Within DFT-PBE, Y3PbC (space group Pm-3m) (on the lattice of La3PbC) is found to have an average nearest-neighbor distance ⟨dNN⟩ of 2.838 angstrom and an average distance from the Y site to its 2 nearest neighbors of 2.621 angstrom.
MgCd4Te5 (space group I-4m2, #119) was studied in DFT-PBE, where its direction-averaged hole mass mh (harmonic mean) equals 0.222 m_0.
HfGeO4 (space group Cmmm, #65) was studied in DFT-PBEsol, where its average electron effective mass equals 0.34 m_0.
In3AlP3As (space group Aem2, #39) (+0.5% strain applied along the [010] axis) was studied in DFT-PBEsol, where its V/N equals 24.6 Å^3/atom.
ScAuZn (space group Cmcm, #63) was studied in r²SCAN+rVV10, where its V/N equals 17.7 Å^3/atom.
Within DFT-PBEsol, TiSi5N8 (space group I-4, #82) (remark: doubtful) is found to have an average electron effective mass of 3.39 m_0.
Within PET-MAD-S 1.6 (machine-learned potential), PbSnAsBi (space group R3m) is found to have a formation energy of 0.17 eV/atom.
Within GLLB-SC, GaAl2N3 (space group Cm, #8) (-3.6% strain applied along the [100] axis) is found to have a direction-averaged hole mass mh (harmonic mean) of 0.681 m_0.
Within PET-OMAD-S (machine-learned potential), Li3PTe4 (space group I-42m, #121) (remark: doubtful: it relaxed to a cell whose proportions differ from the given one's by over 8%) is found to have an arithmetic mean of the Voigt and Reuss shear moduli of 9.08 GPa, a Hill-averaged Young's modulus of 23.97 GPa, an elastic tensor component C11 of 40.76 GPa, an elastic tensor component C12 of 13.69 GPa, an elastic tensor component C13 of 18.08 GPa and an elastic tensor component C33 of 23.74 GPa.
Within PET-OMat-S (machine-learned potential), TaRuC2 (space group P-6m2, #187) (external pressure of 3 GPa) is found to have a V/N of 10.4 Å^3/atom.
Within CHGNet 0.3.0 (machine-learned potential), InGa2N3 (space group I-4m2, #119) (biaxially strained by -2% in the (001) plane) is found to have a lowest zone-centre optic mode frequency (negative when imaginary) of 104.2 cm⁻¹.
ilmenite MgSnO3 was studied in DFT-PBE, where its orientationally averaged electronic relative permittivity εr,∞ equals 3.884, its directionally averaged long-wavelength refractive index equals 1.971 and its optical birefringence (extraordinary minus ordinary) equals -0.097.
Within DFT-PBE, ZrSn3S6Te2 (space group Cm) (+3.6% biaxial strain in the (001) plane, other dimensions held) (remark: doubtful) is found to have an energy relative to the unstrained structure of 10.30 meV/atom.
rhombohedral BiFeO3 (+2.4% (0001) biaxial strain, out-of-plane dimension fixed) was studied in DFT-PBEsol, where its maximum atom-resolved spin moment equals 3.664 μB and its direction-averaged in-plane stress σip (positive for tension) equals 7.601 GPa. In the lab, unstrained BiFeO3 (rhombohedrally distorted perovskite, R3c) shows an ordered moment of 4.11 μB (single crystal, for Fe).
Within DFT-PBEsol, GeZn2O3 (space group P3m1, #156) (remark: without LO-TO splitting) is found to have a highest-frequency Γ mode without LO–TO splitting of 497 cm⁻¹.
Within DFT-PBEsol, a sheet of WSSe (remark: without LO-TO splitting) is found to have a highest-frequency Γ mode without LO–TO splitting of 419 cm⁻¹.
SrLaFeTiO6 (space group F-43m, #216) (-0.75% strain applied along the [111] axis) was studied in LAK, where its net magnetic moment μ equals 0.24 Bohr magnetons per atom.
fcc Cu was studied in MS2, where its density of states within about 0.2 eV of the Fermi energy equals 0.297 states/eV per atom and its average electron speed at the Fermi level equals 10.96 10⁵ m/s.
Within DFT-PBE, MnS (space group I-4m2) (-2% biaxial strain in the (001) plane) is found to have a net magnetic moment μ of 0.00 Bohr magnetons per atom.
Au2AgSn (space group C2/m, #12) (external pressure of 0.5 GPa) was studied in DFT-PBE, where its calculated electronic band gap equals 0.00 eV.
Cd2SeTe (space group R3m, #160) (using the Hg2SeTe cell parameters) was studied in Stillinger-Weber (force field), where its elastic tensor component C44 equals 22.46 GPa, its Poisson's ratio (Voigt–Reuss–Hill average) equals 0.280, its longitudinal acoustic velocity (polycrystalline average) equals 3.697 km s⁻¹, its transverse sound velocity vt of the polycrystalline aggregate equals 2.044 km s⁻¹ and its Debye temperature ΘD from the average sound velocity equals 216.2 K.
In3ScO6 (space group R3, #146) (shear strain of +3% between the [1-100] and [11-20] directions) was studied in DFT-PBE, where its energy relative to the unstrained structure equals 2.359 meV/atom and its shear stress equals 1.955 GPa.
InAlB2N4 (space group Pm, #6) (biaxially strained by +3% in the (010) plane) was studied in DFT-r2SCAN, where its calculated minimum direct band gap equals 0.602 eV.
Within PET-OMAD-S (machine-learned potential), Ga2NSb (space group P3m1, #156) is found to have a formation energy of -0.12 eV/atom.
Within MACE-MPA-0 (machine-learned potential), CsBa2AsCl2 (space group P-6m2, #187) (+0.75% strain applied along the [11-20] axis) is found to have a lowest zone-centre optic mode frequency (negative when imaginary) of 31.47 cm⁻¹.
ferroelectric orthorhombic HfO2 (biaxially strained by +1.6% in the (010) plane) was studied in WC, where its direction-averaged hole mass mh (harmonic mean) equals 2.101 m_0, its energy relative to the unstrained structure equals 6.917 meV/atom and its direction-averaged in-plane stress σip (positive for tension) equals 6.106 GPa.
zinc-blende ZnS (space group F-43m, #216) (+2.4% strain applied along the [111] axis) was studied in PET-OMat-S (machine-learned potential), where its V/N equals 20.5 Å^3/atom. Measurements on unstrained ZnS (F-43m) find a volume of 19.09 Å³/atom (diffraction).
Within B3PW91, SnGe3 (space group P-6m2, #187) (remark: doubtful) is found to have a calculated electronic band gap of 0.44 eV.
wurtzite GaN (biaxially strained by +3% in the (0001) plane) was studied in MACE-MPA-0 (machine-learned potential), where its energy relative to the unstrained structure equals 24.39 meV/atom and its direction-averaged in-plane stress σip (positive for tension) equals 10.49 GPa.
GaAlAs2 (space group P-4m2) (-1.5% biaxial strain in the (001) plane) was studied in GFN1-xTB (tight binding), where its energy relative to the unstrained structure equals 2.680 meV/atom and its direction-averaged in-plane stress σip (positive for tension) equals -1.279 GPa.
Within PET-OMAD-S (machine-learned potential), Ag5CuSn2 (space group Pmm2, #25) (biaxially strained by -2% in the (100) plane) is found to have a V/N of 17.1 Å^3/atom.
MgNi2B2O6 (space group Pnnm, #58) was studied in PBE+U, where its maximum atom-resolved spin moment equals 1.800 μB.